Calculated properties

iridarsenite (iridium diarsenide) was studied in DFT (PBE), where its ΔEf equals -0.47 eV/atom.
CeRu4Sb12 in Im-3 was studied in BLYP, where its ΔEf equals -0.21 eV/atom.
Within r²SCAN, corrected for spin-orbit coupling, chalcopyrite copper gallium ditelluride is found to have a ΔEf of -0.34 eV/atom. Measurements on CuGaTe2 (I-42d) find a formation enthalpy of -168.2 kJ/mol, or -0.4358 eV/atom.
MgO in Fm-3m was studied in MS2, where its ΔEf equals -2.81 eV/atom. Experimentally, it has a formation enthalpy of -600 kJ/mol (powder, tabulated experimental enthalpy).
Cs2CdGe3S8 in #19 was studied in RPBE (remark: it relaxed far from the starting structure), where its ΔEf equals -0.70 eV/atom.
skutterudite CeFe4P12 was studied in rVV10, where its ΔEf equals -0.58 eV/atom.
Within rev-vdW-DF2, orthorhombic BeSiN2 in Pna21 is found to have a ΔEf of -1.36 eV/atom.
the Gd-Al compound GdAl2 in #227 was studied in optB88-vdW, where its ΔEf equals -0.55 eV/atom.
Within r²SCANh, Nd3Ga3Ge2O10S3 in P-62c is found to have a ΔEf of -2.39 eV/atom.
Within vdW-DF2, lithium metaborate in #14 is found to have a ΔEf of -2.67 eV/atom. As measured, it has a formation enthalpy of -1032.2 kJ/mol (298.15 K).
Ba2V4Te3O18 in #15 was studied in r²SCAN, corrected for spin-orbit coupling, where its ΔEf equals -2.25 eV/atom.
Within r²SCAN0, NbSbO4 in #33 is found to have a ΔEf of -2.31 eV/atom.